{"formula": "B2AsSb", "sg": "P-4m2", "case": "-2% biaxial strain in the (001) plane", "xc": "MACE-MPA-0+D3(BJ) (machine-learned potential)", "volume [Å³/atom]": 15.4}
{"formula": "hexagonal ZnS", "xc": "GGA-PBEsol", "volume [Å³/atom]": 19.2, "experiment": "volume 19.81 Å³/atom (diffraction)"}
{"formula": "In2GaAlAs4", "sg": "R3m", "case": "-1.5% uniaxial strain along [0001]", "xc": "LDA", "volume [Å³/atom]": 24.7}
{"formula": "ZrTiO2S2", "sg": "Cmmm", "xc": "MACE-MPA-0 (machine-learned potential)", "volume [Å³/atom]": 16.0}
{"formula": "NaBiTi2O6", "sg": "P4/mmm", "xc": "SevenNet-0+D3(BJ) (machine-learned potential)", "volume [Å³/atom]": 11.6}
{"formula": "MgAg", "sg": "P3m1", "xc": "GGA-PBEsol", "volume [Å³/atom]": 18.4, "experiment": "MgAg (Pm-3m): volume 18.16 Å³/atom (diffraction)"}
{"formula": "Al3AsBi2", "sg": "P3m1", "xc": "r²SCAN", "volume [Å³/atom]": 28.9}
{"formula": "CaSi", "sg": "F-43m", "xc": "PBE+D3(BJ)", "volume [Å³/atom]": 38.1, "experiment": "CaSi (Cmcm): volume 24.22 Å³/atom (diffraction)"}
{"formula": "Co2Al5", "sg": "P63/mmc", "xc": "PET-MAD-S 1.6 (machine-learned potential)", "volume [Å³/atom]": 13.5, "experiment": "volume 13.67 Å³/atom (diffraction)"}
{"formula": "Bi2Na", "sg": "Fd-3m", "xc": "r²SCAN", "volume [Å³/atom]": 34.4}
{"formula": "GaSe", "sg": "P-6m2", "xc": "PBE+D3(BJ)", "volume [Å³/atom]": 24.4, "experiment": "volume 24.14 Å³/atom (diffraction)"}
{"formula": "AsTe2I", "sg": "Pmma", "xc": "GGA-PBEsol", "volume [Å³/atom]": 31.1}
{"formula": "RuNi", "sg": "P4/mmm", "xc": "SevenNet-0 (machine-learned potential)", "volume [Å³/atom]": 12.5}
{"formula": "WSnO5", "sg": "I4mm", "xc": "GGA-PBEsol", "volume [Å³/atom]": 18.5}
{"formula": "VS2", "sg": "Imma", "xc": "PBE+D3(BJ)", "volume [Å³/atom]": 28.7}
{"formula": "cubic ReO3", "sg": "Pm-3m", "case": "started as Im-3", "xc": "r²SCAN", "volume [Å³/atom]": 13.1, "experiment": "volume 13.02 Å³/atom (diffraction)"}
{"formula": "ordered Cd0.5Zn0.5S0.5Se0.5", "sg": "P3m1", "case": "-1.5% biaxial strain in the (11-20) plane", "xc": "r²SCAN", "volume [Å³/atom]": 23.7}
{"formula": "AlPO4", "sg": "I-4", "xc": "PBE+D3(BJ)", "volume [Å³/atom]": 14.7, "experiment": "AlPO4 (P3221): volume 12.88 Å³/atom (298 K, diffraction)"}
{"formula": "1T-TiSe2", "sg": "P-3m1", "case": "+0.8% biaxial strain in the (0001) plane", "xc": "LDA", "volume [Å³/atom]": 20.6, "experiment": "unstrained TiSe2 (P-3m1): volume 21.80 Å³/atom (diffraction)"}
{"formula": "TiCrCN", "sg": "R3m", "case": "+1% biaxial strain in the (0001) plane", "xc": "GGA-PBEsol", "remark": "not the ground state", "volume [Å³/atom]": 9.1}
{"formula": "LaLuO3", "sg": "I4/mcm", "xc": "vdW-DF", "volume [Å³/atom]": 15.5}
{"formula": "MoW5TiTa", "sg": "R3m", "xc": "LDA", "volume [Å³/atom]": 15.5}
{"formula": "Ru2PbBaO6", "sg": "I-42m", "xc": "GGA-PBE", "volume [Å³/atom]": 13.0}
{"formula": "InAg2", "sg": "P63/mmc", "case": "at 10 GPa", "xc": "GGA-PBE", "volume [Å³/atom]": 17.8}